Simulation summary

- Fe₆BP (No. 5): PBE magnetic moment 1.48 μB/atom
- FeNiBi₂ (No. 65), under uniaxial strain of +1.2% in the [100] direction: PBEsol magnetic moment 0.62 μB/atom
- clinopyroxene CaFeSi₂O₆: RPBE magnetic moment 0.40 μB/atom
- LiMnAs (No. 129), (001) biaxial strain, ε = +1%: rSCAN magnetic moment 0.00 μB/atom
- HfNbTi₂O₈ (No. 35): optB88-vdW magnetic moment 0.07 μB/atom
- Au₂CdMnCl₆ (No. 146): TPSS magnetic moment 0.50 μB/atom
- CrNbCSi (No. 160), (0001) biaxial strain, ε = -1.6%: r2SCAN magnetic moment 0.50 μB/atom
- TiMo3Co8 (P-4m2), -1% biaxial strain in the (001) plane: PBEsol magnetic moment 0.27 μB/atom
- ReTe₂ (No. 205), (110) biaxial strain, ε = -1.6%: PBE magnetic moment 0.22 μB/atom
- TiCl₃, two-dimensional crystal, using the AlCl₃ cell parameters: LDA magnetic moment 0.25 μB/atom
- MnAl2O4 spinel (Fd-3m): SCAN (remark: not the ground state) magnetic moment 0.71 μB/atom
- Gd₂CuO₄ (No. 139): r2SCAN magnetic moment 2.02 μB/atom
- Fe₂Ni (No. 164): TPSS magnetic moment 1.97 μB/atom
- B2 MnPd: PBE (remark: not the ground state) magnetic moment 2.24 μB/atom
- NiO (No. 166), under uniaxial strain of -1.5% in the [112̄0] direction: LDA magnetic moment 0.00 μB/atom
- La2MnAlO6 (P4/mmm), at 12 GPa: vdW-DF-cx (remark: doubtful) magnetic moment 0.33 μB/atom
- Fe₆CoNi (No. 38): revPBE magnetic moment 2.16 μB/atom
- Ba₃Mn₂O₅F₂ (No. 139): r2SCAN magnetic moment 0.67 μB/atom
- Fe₂PtNi (No. 47): r2SCAN magnetic moment 1.74 μB/atom
- NiPt (No. 166): LDA magnetic moment 0.42 μB/atom [expt.: Ni0.5Pt0.5 (alloy, Fm-3m): saturation moment per atom 0.22 μB (average moment per atom)]
- Cs₂HfVBr₆ (No. 164): BLYP magnetic moment 0.10 μB/atom
- Gd₂Rh₅CoB₂ (No. 127): PBE+U magnetic moment 1.16 μB/atom
- ScBiFe₂O₆ (No. 146): RPBE magnetic moment 0.60 μB/atom
- MnFePd (No. 156): PBEsol (remark: not the ground state) magnetic moment 2.17 μB/atom
- MnSnO₄ (No. 65): PBE+U magnetic moment 0.50 μB/atom
- KRb3Ni2O4 (Amm2), +1.2% biaxial strain in the (001) plane: PBE magnetic moment 0.40 μB/atom
- Mg₂Fe₉ZnO₁₆ (No. 21): r2SCAN magnetic moment 0.15 μB/atom
- Re₃Fe₃Pt₂ (No. 38), under uniaxial strain of -4.5% in the [001] direction: PBE magnetic moment 0.40 μB/atom
- Fe₃Ni₃Si₂ (No. 47), (100) biaxial strain, ε = -2%: PBEsol magnetic moment 0.81 μB/atom
- Heusler TiCo2Sn (Fm-3m): PBEsol magnetic moment 0.49 μB/atom [expt.: saturation moment per atom 0.482 μB (at 4.2 or 5 K)]
- Ti2NbVO8 (Cm), +2% biaxial strain in the (001) plane, other dimensions held: PBEsol magnetic moment 0.17 μB/atom
- cubic KMnF₃: TPSS magnetic moment 0.00 μB/atom